With HSE06@PBE, we obtain for MgNa2Se2 [Ibam] a calculated widest gap near the Fermi level of 3.047 eV and a calculated gap between filled and empty levels of 3.047 eV.

Calculations on an ultrathin sheet of platinum(IV) sulfide [P-3m1] (1-layer slab) with HSE06 yield an ionization energy of 7.10 eV.

Calculations on cubic CsPbCl3 [Pm-3m] with MACE-MPA-0 (machine-learned potential) yield a volume of 38.1 Å³ per atom. As measured, it has a volume of 35.22 Å³/atom (diffraction).

With PBE+D3(BJ), we obtain for In2SeS [Cm] a lattice constant a of 6.857 Å, a lattice constant b of 3.959 Å, a lattice constant c of 8.476 Å, a density of 5.106 g/cm³, a mean distance to the nearest neighbour of 2.598 Å and a mean distance from S to its 3 nearest neighbours of 2.555 Å.

Calculations on Sb at the Mg position (Sb_Mg) in Mg2O3Zn [P-3m1] (+1.2% (0001) biaxial strain ({111} of the parent cubic lattice), 1 out of 8 replaced) with PET-OMAD-S (machine-learned potential) yield a substitution energy of 7.41 eV.

With PBE+D3(BJ), we obtain for a (0001)-oriented surface of β-silicon nitride [P63/m] (slab thickness = 7.3 Å) an ionization energy of 5.78 eV.

With PBE, we obtain for InP3O9 [Cc] a volume of 13.9 Å³ per atom. In the lab, InP3O9 (Cc) shows a volume of 13.12 Å³/atom (diffraction).

Calculations on a (0 0 1)-oriented surface of CoFe [Imma] (slab thickness = 11.9 Å) with LDA (remark: doubtful: it includes the strain energy of another functional's geometry) yield a surface energy of 3.09 J/m².

With PBE0@PBE, we obtain for a (1 1 0)-oriented surface of AlGaN2 [P4/mmm] (slab thickness = 14.5 Å) a calculated smallest direct gap of 3.318 eV.

With PBE+D3(BJ), we obtain for a neutral S vacancy (Vac_S) (site 3 of 4) in S2SeTeV2 [P3m1] (36 atoms per supercell) a density of states within about 0.4 eV of the Fermi level of 0.666 states/eV per atom, a spin polarisation near the Fermi level of -18.44 %, a net spin moment of the cell of 6.971 μB and a largest spin moment on one atom of 0.757 μB.

With PET-OMat-S (machine-learned potential), we obtain for a (1 0 0)-oriented surface of Ba4In2S5Te2 [P4/mbm] (slab thickness = 8.5 Å) a surface energy of 0.34 J/m².

With PET-OMat-S (machine-learned potential), we obtain for NiAs-type palladium antimonide a formation energy of -0.42 eV per atom.

With PBE, we obtain for a neutral Ga antisite on the In site (Ga_In) in AlGaIn2O6 [P-6m2] (supercell size: 30 atoms, reference: pure elements) a formation energy of -0.36 eV.

Calculations on the (010) surface of Li3Ga2AlO6 [C2/m] (13.0 Å film) with PBEsol yield an electron affinity of 3.02 eV.

Calculations on a (1 1 0)-oriented surface of BrIKRb [P4/mmm] (slab thickness = 14.1 Å) with PBE+D3(BJ) yield an ionization energy of 5.76 eV.

With BLYP, we obtain for C at the N position (C_N) in gamma-germanium(IV) nitride (1 of 16 replaced) (remark: doubtful) a net spin moment of the cell of 0.499 μB and a largest spin moment on one atom of 0.118 μB.